ordered In0.5Al0.5N (P3m1) by DFT-PBEsol => cell volume per atom 13 Å^3/atom
europium palladium arsenide EuPd2As2 (P4/mmm) by PBE+U (remark: doubtful) => density of states within about 0.2 eV of the Fermi energy 0.412 states/eV per atom, spin polarization ratio near the Fermi energy 4.53 %
GeSi2O6 (C2) by mBJ => calculated direct band gap 6.960 eV
Cd3ZnSeTe3 (R3m) by DFT-r2SCAN => hole effective mass mh* harmonically averaged over directions 0.238 m0
ordered Cd0.25Zn0.75Te (Cm) by WC => cell volume per atom 30 Å^3/atom
MnIr2Au intermetallic (Pmm2) by DFT-r2SCAN (remark: not the ground state) => density of states within about 0.2 eV of the Fermi energy 0.834 states/eV per atom, average Fermi velocity 3.072 10⁵ m/s, spin polarization ratio near the Fermi energy 2.73 %, largest local magnetic moment (spin contribution) 3.894 Bohr magnetons
CoPdNi2 (Pmm2) by PET-OMat-S (machine-learned potential) => lowest zone-center optical phonon frequency (negative if imaginary) 107.4 cm-1
GeSi4C (Imm2) by PW91 => density of states within about 0.2 eV of the Fermi energy 0.041 states/eV per atom
Au2Ag3Zn3 (P4mm) by PET-MAD-S 1.6 (machine-learned potential) => heat of formation -0.1 eV per atom
ordered Sn0.5Ge0.5S2, isolated sheet by SCAN => conduction band minimum below the vacuum level 5.5 eV
rubidium telluride (P63/mmc), external pressure of 6 GPa by vdW-DF-cx => calculated VBM–CBM gap 2.2 eV [measured: Rb2Te (phase not stated) at ambient pressure: band gap = 3.3 eV]
WC (F-43m) by DFT-r2SCAN => density of states within about 0.2 eV of the Fermi energy 0.469 states/eV per atom, average Fermi velocity 4.827 10⁵ m/s
indium gallium nitride In5GaN6 (R3) by GFN1-xTB (tight binding) (remark: without LO-TO splitting) => highest Γ-point phonon frequency 437 cm-1
gold carbide Au4C3 (R-3m), external pressure of 5 GPa by DFT-PBE => density of states within about 0.2 eV of the Fermi energy 0.422 states/eV per atom
WMoS2Se2 (P3m1), uniaxial [11-20] strain of +2% by HSE06@PBE => calculated VBM–CBM gap 1.1 eV [measured: WMoS2Se2 (alloy, P63/mmc): optical gap = 1.74 eV (nanostructure, UV-Vis absorbance)]
Al2Sn (I4/mmm) by DFT (LDA) => calculated VBM–CBM gap 0.0 eV
Zr2N2O (I4/mmm) by DFT (LDA) (remark: doubtful: it includes the strain energy of another functional's geometry) => heat of formation -2.4 eV per atom
TaNiAl2 intermetallic (I4/mmm) by PET-OMat-S (machine-learned potential) => lowest zone-center optical phonon frequency (negative if imaginary) 40.55 cm-1
Lu2CoSi4O12 (C2/m) by PBE+U => heat of formation -3.3 eV per atom
niobium titanium vanadium oxide Nb2TiVO8 (Cm), -1.6% equibiaxial strain in (001) by DFT-PBEsol => density of states within about 0.4 eV of the Fermi energy 0.382 states/eV per atom, spin polarization ratio near the Fermi energy 63.94 %, largest local magnetic moment (spin contribution) 1.218 Bohr magnetons, ΔE vs. the undeformed cell 6.566 meV/atom, avg. in-plane stress (+ = tension) -5.423 GPa
NbRu intermetallic (R-3m) by DFT-PBEsol => cell volume per atom 15 Å^3/atom [measured: NbRu (P4/mmm): volume = 15.21 Å³/atom (diffraction)]
MgCdInGa3O8 (R3m) by DFT-PBEsol => a-axis lattice constant 6.049 Å, c 15.29 Å, theoretical density 6.054 g/cm^3, average nearest-neighbour interatomic distance 2.022 Å
IrCoPt2O6 (Cmmm) by PBE+U => heat of formation -1.0 eV per atom
RuIrCo intermetallic (P3m1), -0.75% equibiaxial strain in (0001) by DFT-PBEsol => a-axis lattice constant 2.623 Å, c 6.345 Å, theoretical density 15.46 g/cm^3, average nearest-neighbour interatomic distance 2.552 Å, distance from iridium to the closest atom in its first coordination shell 2.590 Å, largest Ir–ligand distance in the first coordination shell 2.683 Å